{"compound": "triclinic Zn4SiGe3N8", "space_group": "#1", "system": "-1.2% uniaxial strain parallel to [010]", "method": "PET-OMAD-S (machine-learned potential)", "atomic volume [A^3/atom]": 11.6}
{"compound": "WVS4", "space_group": "P-3m1", "method": "DFT-PBE", "calculated energy gap [eV]": 0.00}
{"compound": "orthorhombic In2CO", "space_group": "#74", "method": "MACE-MPA-0 (machine-learned potential)", "Hill-averaged shear modulus G_H [GPa]": 46.10, "VRH-averaged elastic modulus E [GPa]": 123.6, "maximum zone-centre phonon frequency ω_max of the modelled cell [cm⁻¹]": 493.4, "total-energy difference E − E(ordered R-3m) [meV atom⁻¹]": -10.68}
{"compound": "tetragonal LaYNi2O6", "space_group": "#123", "method": "SevenNet-0 (machine-learned potential)", "elastic constant C44 [GPa]": 58.50}
{"compound": "orthorhombic GaIn2P3", "space_group": "#63", "method": "DFT-PBEsol", "atomic volume [A^3/atom]": 22.9}
{"compound": "trigonal NiAgIn", "space_group": "#156", "method": "DFT-PBEsol", "DOS near E_F (about ±0.2 eV) [states/eV per atom]": 0.486}
{"compound": "BaSrO4", "space_group": "I422", "method": "MACE-MPA-0 (machine-learned potential)", "remark": "without LO-TO splitting", "ω_max(Γ) [cm⁻¹]": 804}
{"compound": "tetragonal LaBiGa2O6", "space_group": "#123", "method": "RPBE", "remark": "doubtful", "hole effective mass (harmonic mean over directions) [m0]": 1.344}
{"compound": "AlGaO3", "space_group": "Pnma", "method": "DFT-PBE", "density ρ [g/cm³]": 4.987, "mean distance to the closest neighbouring atom [angstrom]": 1.845, "lattice constant a [angstrom]": 4.965, "b lattice parameter [angstrom]": 7.848, "c-axis length [angstrom]": 4.946, "mean distance between the aluminum site and the 6 closest atoms [angstrom]": 2.121}
{"compound": "B2 MgPd", "system": "+3% uniaxial strain parallel to [001]", "method": "DFT (LDA)", "atomic volume [A^3/atom]": 14.9, "experiment": "unstrained MgPd (Pm-3m): volume = 15.78 Å³/atom (diffraction)"}
{"compound": "tetragonal In2SbAlN4", "space_group": "#82", "method": "DFT-r2SCAN", "remark": "doubtful: the gap is so narrow that the bands may be inverted", "electron band mass [m0]": 0.58}
{"compound": "monoclinic YIn2BN4", "space_group": "#8", "system": "under 6 GPa", "method": "DFT-PBEsol", "atomic volume [A^3/atom]": 11.7}
{"compound": "monoclinic IrNi3Si4", "space_group": "#6", "system": "ε_biax = +1.5% in the (010) plane, all other strains zero", "method": "rSCAN", "DOS near E_F (about ±0.2 eV) [states/eV per atom]": 0.259}
{"compound": "cubic lithium zinc nitride (LiZnN)", "space_group": "#215", "method": "DFT-PBE", "electron band mass [m0]": 0.14}
{"compound": "HfZrSn2S8", "space_group": "P3m1", "system": "+0.8% biaxial strain in the (0001) plane", "method": "PBE+D3(BJ)", "electron band mass [m0]": 0.65}
{"compound": "rock-salt rubidium chloride", "method": "DFT-r2SCAN", "melting temperature [K]": 873.1, "experiment": "melting point = 990 K (NaCl structure)"}
{"compound": "trigonal MgCu3O4", "space_group": "#156", "method": "WC", "DOS near E_F (about ±0.2 eV) [states/eV per atom]": 0.929}
{"compound": "hexagonal nickel(II) telluride", "system": "(0001) plane strained biaxially by -1.5%", "method": "SevenNet-l3i5 (machine-learned potential)", "remark": "without LO-TO splitting", "ω_max(Γ) [cm⁻¹]": 211}
{"compound": "trigonal Sn2Si4C5Ge", "space_group": "#156", "system": "ε_biax = -3% in the (0001) plane, all other strains zero", "method": "rev-vdW-DF2", "DOS near E_F (about ±0.4 eV) [states/eV per atom]": 0.137, "strain energy per atom [meV atom⁻¹]": 32.83, "average in-plane normal stress (+ tensile, − compressive) [GPa]": -13.20}
{"compound": "cubic Au3Zn", "space_group": "#221", "method": "DFT (LDA)", "compression modulus [GPa]": 178}
{"compound": "GaAl2As3", "space_group": "I-4m2", "method": "HSE06@PBE", "calculated direct gap E_g,dir [eV]": 1.806}
{"compound": "orthorhombic copper(II) fluoride (CuF2)", "space_group": "#61", "method": "rVV10", "remark": "not the ground state", "E_form [eV per atom]": -1.64, "experiment": "CuF2 (P21/c): formation enthalpy = -131.2 kcal/mol, or -1.896 eV/atom (298 K)"}
{"compound": "trigonal CsTlCl2", "space_group": "#164", "method": "DFT-PBEsol", "elastic constant C13 [GPa]": 13.68, "elastic constant C33 [GPa]": 32.80, "elastic constant C44 [GPa]": 10.83, "polycrystalline Poisson's ratio ν (Hill average)": 0.331, "polycrystalline longitudinal sound velocity [km/s]": 2.412, "transverse sound velocity v_t of the polycrystalline aggregate [km/s]": 1.213}
{"compound": "bcc lead", "method": "DFT-PBEsol", "remark": "doubtful: the cell is unstable against strain in DFT", "elastic constant C11 [GPa]": 33.13, "elastic constant C12 [GPa]": 55.24, "elastic constant C44 [GPa]": 21.36}
{"compound": "Pb2ZrSnO6", "space_group": "Amm2", "method": "DFT (LDA)", "total-energy difference E − E(ordered Pmm2) [meV atom⁻¹]": -12.14}
{"compound": "cubic LiCdF3", "space_group": "#221", "method": "DFT-PBE", "remark": "without LO-TO splitting", "ω_max(Γ) [cm⁻¹]": 552}
{"compound": "orthorhombic NbTaSiGe", "space_group": "#25", "system": "under 10 GPa", "method": "DFT (LDA)", "DOS near E_F (about ±0.2 eV) [states/eV per atom]": 0.363}
{"compound": "tetragonal Sn2GePb", "space_group": "#115", "method": "vdW-DF2", "DOS near E_F (about ±0.2 eV) [states/eV per atom]": 0.283, "Hill-averaged shear modulus G_H [GPa]": 11.47, "VRH-averaged elastic modulus E [GPa]": 30.05, "elastic constant C11 [GPa]": 43.00, "elastic constant C12 [GPa]": 13.91, "elastic constant C13 [GPa]": 21.39}
{"compound": "orthorhombic hafnium germanate (HfGeO4)", "space_group": "#65", "method": "DFT-PBEsol", "compression modulus [GPa]": 228, "experiment": "HfGeO4 (I41/a): bulk modulus = 242 GPa (high-pressure angle-dispersive powder X-ray diffraction)"}
{"compound": "tetragonal BaMnSb2", "space_group": "#139", "system": "under 4 GPa", "method": "SevenNet-0 (machine-learned potential)", "atomic volume [A^3/atom]": 28.2, "experiment": "BaMnSb2 (I4/mmm) at ambient pressure: volume = 31.22 Å³/atom (diffraction)"}
{"compound": "Ta3NbRu4", "space_group": "I4/mmm", "system": "+3.6% uniaxial strain along [001]", "method": "DFT-PBE", "avg. transverse strain ε_T [%]": -1.148}
{"compound": "MgCuO2", "space_group": "Cm", "method": "MACE-MPA-0 (machine-learned potential)", "Hill-averaged shear modulus G_H [GPa]": 29.13, "VRH-averaged elastic modulus E [GPa]": 80.82, "polycrystalline Poisson's ratio ν (Hill average)": 0.387, "polycrystalline longitudinal sound velocity [km/s]": 6.176, "transverse sound velocity v_t of the polycrystalline aggregate [km/s]": 2.650, "θ_D from the mean sound velocity [K]": 389.5}